AuCN (P6mm): theory against experiment

Highest zone-center phonon (calculated without LO-TO splitting). Calculations give 2248 cm⁻¹ with rev-vdW-DF2, 2205 cm⁻¹ with rVV10, 2208 cm⁻¹ with optB88-vdW, 2247 cm⁻¹ with optB86b-vdW, 2280 cm⁻¹ with r²SCAN+D3(BJ), 2273 cm⁻¹ with r²SCAN+rVV10, 2442 cm⁻¹ with sX-LDA and 2362 cm⁻¹ with HSE06+D3. In the lab it is 2236 cm⁻¹ (powder, infrared spectroscopy).

Lattice constant c. Calculations give 5.07 Å with HSE06+D3. In the lab it is 5.09 Å (hexagonal), 5.1 Å and 5.098 Å (powder, 10 K, neutron diffraction).

Lattice constant a. Calculations give 3.55 Å with HSE06+D3 and 3.344 Å with r²SCAN+D3(BJ). Experiment gives 3.41 Å.

Density. Calculations give 6.681 g/cm³ with HSE06+D3, 7.27 g/cm³ with rev-vdW-DF2, 7.42 g/cm³ with r²SCAN+D4, 7.1 g/cm³ with DFT (r2SCAN), 7.538 g/cm³ with r²SCAN+D3(BJ), 7.62 g/cm³ with r²SCAN+rVV10, 6.99 g/cm³ with r²SCANh and 7.39 g/cm³ with optB86b-vdW. In the lab it is 7.2 g/cm³ (hexagonal, 298 K), 7.12 g/cm³ (hexagonal), 7.14 g/cm³ (293 K) and 7.122 g/cm³.